Calculated properties

When KNaPtH6 in P312 is calculated with r2SCAN, the volume is 14.5 Å^3/atom.
When Fe2Mn2Ti2GeSi in P-4m2, no. 115 is calculated with r2SCAN, the volume is 13.3 Å^3/atom.
We ran r2SCAN on Ga5AgLa in P4/mmm, no. 123 and found that its volume is 20.8 Å^3/atom.
We ran r2SCAN on CrPtCuO6 in P-31c, no. 163 and found that its volume is 10.0 Å^3/atom.
We ran r2SCAN on Sc2Rh5B4 in Fmmm and found that its volume is 12.8 Å^3/atom.
When CrPtB in Cmcm is calculated with r2SCAN, the volume is 11.3 Å^3/atom.
When Hf2Zn3Al in P63/mmc is calculated with r2SCAN, the volume is 16.3 Å^3/atom.
When PuBiSrO6 in P-31c, no. 163 is calculated with r2SCAN, the volume is 16.5 Å^3/atom.
When ZrSc2C2 in R-3m, no. 166 is calculated with r2SCAN, the volume is 16.3 Å^3/atom.
We ran r2SCAN on CeCoGa in C2/m and found that its volume is 18.1 Å^3/atom.
We ran r2SCAN+rVV10 on RbKSe2 in P-62m and found that its volume is 36.1 Å^3/atom.
When NiY6S5 in C2/m, no. 12 is calculated with r2SCAN, the volume is 21.5 Å^3/atom.
When C16H11N5S2 in P-1, no. 2 is calculated with r2SCAN+rVV10, the volume is 10.4 Å^3/atom.
We ran r2SCAN+rVV10 on AmCuFrS3 in Cmcm, no. 63 and found that its volume is 26.6 Å^3/atom.
When In3Ir2Ca2Ge in Cm, no. 8 is calculated with r2SCAN, the volume is 21.4 Å^3/atom.
When Ti4CSb2N in P-3m1 is calculated with r2SCAN, the volume is 14.7 Å^3/atom.
When GaZrF5 in C2/c is calculated with r2SCAN, the volume is 17.6 Å^3/atom.
We ran r2SCAN on ZnGeAs2 in R3m, no. 160 and found that its volume is 22.8 Å^3/atom. In experiments on ZnGeAs2 (I-42d), the volume is 22.40 Å³/atom (diffraction).
We ran r2SCAN on Sn2CuNiLa in P4/nmm, no. 129 and found that its volume is 20.8 Å^3/atom.
We ran r2SCAN on Ag5HfMg4 in P4/mmm, no. 123 and found that its volume is 18.3 Å^3/atom.
When CuMnTi2 in Fm-3m, no. 225 is calculated with r2SCAN, the volume is 13.6 Å^3/atom.
When Cu4ULuSi4 in P4/mmm, no. 123 is calculated with r2SCAN, the volume is 15.4 Å^3/atom.
When NiBr3 in R-3 is calculated with r2SCAN+U+rVV10, the volume is 25.3 Å^3/atom.
When KRa2Cr2F11 in I4/mmm is calculated with r2SCAN+U, the volume is 17.4 Å^3/atom.
When Sc4RhPt5 in C2/m is calculated with r2SCAN, the volume is 16.7 Å^3/atom.
When Ta3Te4S2 in P3m1, no. 156 is calculated with r2SCAN+rVV10, the volume is 25.3 Å^3/atom.
We ran r2SCAN+U+rVV10 on Fe2EuCl8 in P2/c, no. 13 and found that its volume is 26.7 Å^3/atom.
When BaTcO4Cl in C2/m is calculated with r2SCAN, the volume is 23.3 Å^3/atom.
When PuAgKTe3 in Cmcm, no. 63 is calculated with r2SCAN+rVV10, the volume is 32.5 Å^3/atom.
When Ta4CaS8 in P6_3/mmc, no. 194 is calculated with r2SCAN, the volume is 21.2 Å^3/atom.
When C3H3O2N4I in P-1 is calculated with r2SCAN+rVV10, the volume is 12.5 Å^3/atom. Experimentally, it has a volume of 13.07 Å³/atom (150 K, diffraction).
When V2MgO4 in Cm, no. 8 is calculated with r2SCAN+U, the volume is 10.7 Å^3/atom. When V2MgO4 (Fd-3m) is measured, the volume is 10.66 Å³/atom (diffraction).